C$_2$N$_2$TaW$_3$ (space group Cm), +0.8% uniaxial strain along [001] by PET-MAD-S 1.6 (machine-learned potential) => strain-induced change in total energy 0.893 meV per atom, uniaxial normal stress (compression negative) 3.514 GPa
Al$_5$AsGaP$_5$ (space group P3m1), -1.2% biaxial strain in the (0001) plane by r2SCAN => directionally averaged hole effective mass (harmonic mean) 0.394 mₑ, strain-induced change in total energy 3.851 meV per atom, mean in-plane stress (negative in compression) -2.485 GPa
NbW2Pt2Al4 (space group C222), at 4 GPa by SG4 => average DOS within approximately ±0.2 eV of the Fermi level 0.703 states/eV per atom
CCsO$_5$Pu (space group P6$_3$/mmc) by PBEsol => single-crystal elastic constant C33 23.93 GPa, single-crystal elastic constant C44 16.64 GPa, maximum atom-resolved spin moment 2.384 μB, Poisson's ratio ν$_H$ in the Hill approximation 0.228, aggregate compressional wave velocity V$_P$ 3.247 km/s, transverse sound velocity v$_t$ of the polycrystalline aggregate 1.929 km/s
CaMg$_2$P$_2$ (space group I4/mmm) by B3PW91 => computed E$_g$ (direct) 2.331 eV
B1 yttrium nitride, +1% uniaxial strain along [001] by HSE06 => mean atomic volume 15 Å³ per atom; vs lab value: unstrained YN (Fm-3m): volume 14.65 Å³/atom (diffraction)
HfMo$_2$Si$_4$Ti (space group Pmm2), at 1.5 GPa by r2SCAN => average DOS within approximately ±0.2 eV of the Fermi level 0.416 states/eV per atom
SSb$_4$Se$_3$Te$_4$ (space group P1), -3% uniaxial strain along [010] by HSE06 => computed bandgap energy 0.0 eV
ordered OsAl$_{1.5}$Ga$_{0.5}$ (space group C2) by HSE06 => computed bandgap energy 1.0 eV
Cd$_3$GeS$_3$Te (space group Amm2), -3% biaxial strain in the (001) plane by DD-r2SCANH => computed bandgap energy 1.7 eV
GeSSe (space group P2) by rev-vdW-DF2 (remark: doubtful: it relaxed to a cell whose proportions differ from the given one's by over 8%) => mean atomic volume 24 Å³ per atom
ordered CaIn$_{0.8}$Al$_{0.2}$ (space group P4/mmm) by HSE06 => mean atomic volume 28 Å³ per atom
YClAt2 (space group R3m), on the lattice of LaClAt2 by TASK => computed E$_g$ (direct) 3.064 eV
As$_2$GeTi$_4$Zr$_2$ (space group Amm2), at 4.5 GPa by BEEF-vdW => average DOS within approximately ±0.2 eV of the Fermi level 0.516 states/eV per atom
Cr$_2$N$_4$TiV (space group Pmm2), at 3 GPa by HSE06 (remark: doubtful) => maximum atom-resolved spin moment 2.634 μB
C$_{10}$H$_{16}$O$_5$ (space group P1) by PET-OMAD-S+D3(BJ) (machine-learned potential) (remark: doubtful: the cell isn't fully relaxed; without LO-TO splitting) => ω$_{max}$(Γ) 3268 1/cm
C4H7N3Se2 (space group P21/c) by r2SCAN+rVV10 (remark: doubtful: the cells may differ in a second way, such as a distortion that only some of them made, so their differences needn't come from the stated change) => directionally averaged hole effective mass (harmonic mean) 1.013 mₑ
Mn4N (space group Pm-3m), +1.5% biaxial strain in the (110) plane by r2SCAN => average DOS within approximately ±0.2 eV of the Fermi level 0.832 states/eV per atom, spin polarization around the Fermi energy -67.52 %, maximum atom-resolved spin moment 3.981 μB; vs lab value: unstrained Mn4N (Pm-3m): ordered moment 0.9 μB (for Mn, face-centre site)
CdO$_4$Sr$_3$ (space group Pm$\bar{3}$m) by PBEsol+U => incompressibility 101 GPa
Fe$_4$MnNiPd$_2$ (space group P4/mmm), +2.4% uniaxial strain along [100] by MGGAC => average DOS within approximately ±0.2 eV of the Fermi level 0.656 states/eV per atom, spin polarization around the Fermi energy -61.26 %, maximum atom-resolved spin moment 3.640 μB
AgCu$_8$In$_3$ (space group R3m) by PBEsol => formation energy per atom 0.0 eV per atom
LiSb3O4Cl2 (space group Amm2) by r2SCAN => incompressibility 57 GPa
As$_4$Ga$_3$In$_3$P$_2$ (space group P3m1) by PET-OMAD-S (machine-learned potential) => single-crystal elastic constant C44 26.64 GPa, Poisson's ratio ν$_H$ in the Hill approximation 0.279, empirical Vickers hardness estimate 4.703 GPa, aggregate compressional wave velocity V$_P$ 4.439 km/s, transverse sound velocity v$_t$ of the polycrystalline aggregate 2.457 km/s, θ$_D$^el 280.4 K
Pt$_7$Sn (space group Fm$\bar{3}$m) by r2SCAN => mean atomic volume 16 Å³ per atom